{"compound": "corundum-type Mg4O9Ta2", "method": "MACE-MPA-0 (machine-learned potential)", "mean atomic volume [Å^3/atom]": 11.2, "experiment": "volume 10.82 Å³/atom (diffraction)"}